[PET-OMat-S (machine-learned potential)] NbMo (Cmmm), (010) surface, 18.4 Å film: surface energy γ = 2.4 J m⁻²
[DFT-PBE] ordered K0.5Li0.5TaO3 (No. 146): me* = 0.65 m_e
[SevenNet-0 (machine-learned potential)] CuPt-ordered InAlP2 (R3m), neutral P vacancy (next to 3 Al and 1 In), 28-atom cell, from the pure elements: defect formation energy = 2.9 eV
[WC] face-centered cubic Pd (remark: doubtful): density of states N(E) averaged over approximately EF ± 0.4 eV = 1.683 states/eV per atom
[PBE0@PBE] Pb3STe2 (No. 69): calculated VBM–CBM gap = 1.2 eV
[PBE0@PBE] Zr2Se3S3 (Pm), sheet, 2 layers (remark: doubtful): E_vac − E_VBM = 6.0 eV
[PBE+D3(BJ)] monoclinic InSe (No. 12), free-standing 2D crystal, 3 layers: E_vac − E_CBM = 4.1 eV; vs measured: InSe (layered, R3m): electron affinity 4.45 eV (few layers)
[DFT-PBE] ScBi2FeO6 (R3), neutral Bi vacancy (site 1 of 2), 30-atom cell, from the pure elements: defect formation energy = 3.7 eV